Compound  Space group  Case  Functional  Mean atomic volume [Å³ per atom]  lab value
CPb3  P-4m2  -  PET-MAD-S 1.6 (machine-learned potential)  28  -
rhombohedral Si2CGe  R3m, #160  -0.5% equibiaxial strain in (0001)  PET-OMat-S (machine-learned potential)  15  -
monoclinic B4N3P  Cm, #8  -  DFT-r2SCAN  7  -
rhombohedral Hf2Zr3N5  R-3m, #166  uniaxial strain ε = +1% along [010]  DFT-r2SCAN  12  -
cubic TiSiO4  F-43m, #216  -  rigid-ion Morse (force field)  20  -
tetragonal Cd2ZnTe3  I-4m2, #119  -2% equibiaxial strain in (001)  MACE-MPA-0 (machine-learned potential)  34  -
monoclinic RhCu2Al6  C2/m, #12  uniaxial strain ε = -2% along [100]  PET-OMat-S (machine-learned potential)  16  -
tetragonal Nb2RuCu  P4/mmm, #123  uniaxial strain ε = -1% along [001]  DFT-PBEsol  15  -
MgSiAs2O8  Amm2  -1% uniaxial strain along [010]  DFT-PBEsol  11  -
rhombohedral Hf3N2  R3m, #160  -  DFT-PBE  14  -
trigonal InAlNSb  P3m1, #156  uniaxial strain ε = +1% along [0001]  DFT-PBE  22  -
Si2GeSn  R3m  -1% uniaxial strain along [11-20]  DFT-r2SCAN  24  -
tetragonal AlGaN2  P4/mmm, #123  uniaxial strain ε = +0.5% along [110]  PET-OMat-S+D3(BJ) (machine-learned potential)  9  -
RhSb3  Im-3  -  SevenNet-0 (machine-learned potential)  26  volume = 24.59 Å³/atom (diffraction)
orthorhombic GeC  Imm2, #44  -  GFN1-xTB (tight binding)  15  -
rhombohedral MnRuO3  R3c, #161  +1% equibiaxial strain in (0001)  DFT-PBE  10  -